Computed values

We ran r2SCAN on CaMgCdAs2 (space group P3m1) and found that its atomic volume is 23.7 Å^3/atom.
We ran r2SCAN+rVV10 on Rb3Li3Zn3TeS5 (space group #44) and found that its atomic volume is 22.5 Å^3/atom.
We ran r2SCAN on Li2CaAl4Te8 (space group #81) and found that its atomic volume is 33.4 Å^3/atom.
We ran r2SCAN on BiMg2ScMo6O24 (space group #4) and found that its atomic volume is 17.1 Å^3/atom.
We ran PBEsol on InTi4NbO4Te2 (space group P4/mmm) and found that its atomic volume is 16.8 Å^3/atom.
When Sc4SnO (space group #15) is calculated with r2SCAN, the atomic volume is 19.4 Å^3/atom.
When NaLiBi2O6 (space group #2) is calculated with r2SCAN+rVV10, the atomic volume is 13.5 Å^3/atom.
When Ta12Nb3In3N7 (space group #162) is calculated with r2SCAN, the atomic volume is 14.6 Å^3/atom.
When Heusler Fe2TiAl is calculated with r2SCAN, the atomic volume is 12.1 Å^3/atom.
When ZnSiP2 (space group P-4m2) is calculated with r2SCAN, the atomic volume is 18.9 Å^3/atom.
When Mg2NiCuZn2 (space group #12) is calculated with HSE06, the atomic volume is 15.0 Å^3/atom.
We ran r2SCAN+U on Sc3MoO7 (space group #20) and found that its atomic volume is 11.4 Å^3/atom.
We ran r2SCAN on RhPt6Ge (space group #63) and found that its atomic volume is 15.5 Å^3/atom.
When LaBiIn2O6 (space group #31) is calculated with HSE06, the atomic volume is 13.8 Å^3/atom.
When TaNi5TeSe (space group #65) is calculated with r2SCAN+rVV10, the atomic volume is 15.7 Å^3/atom.
We ran r2SCAN on Ba2Sc2O5 (space group #7) and found that its atomic volume is 16.1 Å^3/atom.
We ran PBEsol on Zr3Ir3GaSi2 (space group #189) and found that its atomic volume is 16.0 Å^3/atom.
When DyRuSi (space group #62) is calculated with r2SCAN, the atomic volume is 17.7 Å^3/atom.
When CsSnAsTe (space group Pmn21) is calculated with r2SCAN+rVV10, the atomic volume is 39.1 Å^3/atom.
When SrBi2O6 (space group #162) is calculated with HSE06, the atomic volume is 15.9 Å^3/atom. Measurements on it find a volume of 15.77 Å³/atom (diffraction).
When Zr9N11 (space group #8) (NM calculation) is calculated with r2SCAN, the atomic volume is 14.3 Å^3/atom.
When BeCN2 (space group #36) is calculated with r2SCAN, the atomic volume is 7.5 Å^3/atom.
When Ho2Ni2Cu (space group #71) is calculated with r2SCAN, the atomic volume is 17.2 Å^3/atom.
When CaCu2TiO4 (space group #13) is calculated with HSE06, the atomic volume is 13.1 Å^3/atom.
We ran HSE06 on GaAlO3 (space group #14) and found that its atomic volume is 9.0 Å^3/atom.
We ran r2SCAN on AgZn2AlO4 (space group #121) and found that its atomic volume is 12.1 Å^3/atom.
We ran r2SCAN on Mg3N2 (space group #167) and found that its atomic volume is 12.0 Å^3/atom.
We ran r2SCAN on Li2Sc2Hf3N6 (space group #166) and found that its atomic volume is 10.8 Å^3/atom.
When BaNbF7 (space group #205) is calculated with r2SCAN, the atomic volume is 13.5 Å^3/atom.
When TmSbO4 (space group #2) is calculated with r2SCAN, the atomic volume is 12.2 Å^3/atom.
When RbY2BiTe2 (space group P-3m1) is calculated with r2SCAN+rVV10, the atomic volume is 34.9 Å^3/atom.
We ran r2SCAN on Sm2IrB3 (space group #191) and found that its atomic volume is 15.0 Å^3/atom.